formula & space group & case & theory & remark & result & observed \\
\hline
ordered In$_{0.125}$Al$_{0.875}$Si$_2$O$_6$ & P1, triclinic & - & r2SCAN+rVV10 & - & magnetization M 0.00 Bohr magnetons per atom & - \\
Mg$_8$Hg$_{16}$Cd$_7$ZnS$_{32}$ & I-42m, tetragonal & - & HSEsol & - & E$_f$ -0.72 eV per atom & - \\
Na2Mg(SO3)2·2H2O & P-1 & - & HSE06 & - & computed band-gap energy 6.66 eV & - \\
(001)-oriented Zr$_2$Cu$_2$Si$_3$ surface & P4/nmm, tetragonal & - & r2SCAN & - & surface energy σ 1.62 J/m^2 & - \\
(210)-oriented InSb$_2$Te surface & P4/mmm, tetragonal & - & r2SCAN+rVV10 & - & work function Φ 4.38 eV & - \\
ilmenite MgSnO$_3$ & - & - & r2SCANh & - & computed smallest direct band-gap energy E$_g$,dir 4.69 eV; ρ$_{calc}$ 5.67 g cm⁻³; energy relative to the most stable decomposition products 11 meV atom⁻¹ & - \\
telluronevskite (Bi$_3$TeSe$_2$) & - & temperature: 300 & a constant relaxation time in r2SCAN with spin-orbit coupling & - & thermopower of the undoped material at 300 K -20 uV/K & - \\
(010)-oriented wurtzite-kesterite Ag$_2$ZnSiS$_4$ surface & - & - & r2SCAN+rVV10 & - & CBM depth below vacuum (semi-local functional) 3.96 eV; ionization potential (semilocal DFT) 6.21 eV & - \\
Ag$_7$Zn$_{16}$AuB$_8$O$_{32}$ & I-42m, tetragonal & spin-paired calculation & r2SCANh & - & ρ$_{calc}$ 6.52 g cm⁻³ & - \\
SrTe$_2$ & I4/mcm, tetragonal & - & rev-vdW-DF2 & - & ρ$_{calc}$ 5.53 g cm⁻³; energy relative to the most stable decomposition products 22 meV atom⁻¹ & - \\
yavapaiite-type BaGe(PO4)2 & C2/m & - & r2SCAN+rVV10 & - & ρ$_{calc}$ 4.32 g cm⁻³; energy relative to the most stable decomposition products -43 meV atom⁻¹; cohesive energy E$_c$ 5.63 eV per atom & - \\
(01-15)-oriented CuInO$_3$ surface & R3m, rhombohedral & - & r2SCAN & - & surface energy σ 0.92 J/m^2 & - \\
RuHg$_7$As$_{16}$ & P1, triclinic & - & r2SCAN+rVV10 & - & shear modulus 12 GPa; modulus of elasticity in tension 33 GPa & - \\
Ag2WS4 & I-42m & - & r2SCAN+rVV10 & - & E$_f$ -0.34 eV per atom & - \\
MnPt$_2$Se$_6$ & C2/m, monoclinic & - & r2SCAN+rVV10 & the magnetic order is undecided & largest atomic magnetic moment 3.39 Bohr magnetons; net magnetization 0.19 T; absolute spin polarisation at the Fermi level 67 %; energy by which FM order is favored over the best competing order 3 meV per magnetic atom & - \\
Ba$_2$AgAl$_7$ & P4mm, tetragonal & - & r2SCAN, from the Fermi surface & - & direction-averaged plasma frequency 3.75 eV & - \\
(110)-oriented RePt$_8$ surface & I4/mmm, tetragonal & - & r2SCAN & - & work function Φ 5.58 eV & - \\
M-SbOF & - & - & HSE06+D3 & - & volume 16.1 Å³ per atom & SbOF (Pnma): volume = 16.62 Å³/atom (diffraction) \\
Ni$_5$GaAs$_2$ & Immm, orthorhombic & - & r2SCAN & - & bulk modulus K 171 GPa & - \\
Zn$_3$WN$_4$ & Pmn2$_1$, orthorhombic & - & evGW0 from r2SCAN & - & smallest direct gap from eigenvalue self-consistent GW0 4.21 eV & - \\
perovskite BaSnO$_3$ & - & - & DD-RSH-CAM & - & computed band gap energy E$_g$ from DD-RSH-CAM 3.85 eV & band gap = 3.1 eV (perovskite) \\
(121)-oriented orthorhombic YVO$_3$ surface & - & - & r2SCAN+U & with the H2O split & ΔΔE_ads(H$_2$O − NH$_3$) at a metal/metalloid ion site -0.49 eV & - \\
Y$_2$MgGe$_2$ & P4/mbm, tetragonal & - & r2SCAN & - & specific surface energy of the easiest face in its most favourable termination 1.23 J/m^2; Φ (lowest-energy face, lowest-energy termination) 3.85 eV & - \\
ThRh3B & Pm-3m & - & r2SCAN & - & magnetization M 0.00 Bohr magnetons per atom & - \\